DFT results

GGA-PBEsol run on Ti2NbBi (space group P42/mmc) finished: net spin moment = 0.00 μB per atom
r2SCAN meta-GGA run on V₂Lu₂O₇(201̄) surface (space group C2/m) finished: electron work function = 3.68 eV
HSE06+D3 run on ZrTeSe (space group P3m1) finished: net spin moment = 0.00 μB per atom
r2SCAN meta-GGA run on Sn₆Mn₆Zr (space group P6/mmm) finished: largest atomic magnetic moment = 3.63 μB, J_s = 0.00 T, unsigned degree of spin polarisation at E_F = 0.00 %, FM stabilisation energy against the most favourable competing order = -25 meV per magnetic atom; vs measured: ordered moment = 2.11 μB (for Mn, at 2 K, by neutron diffraction)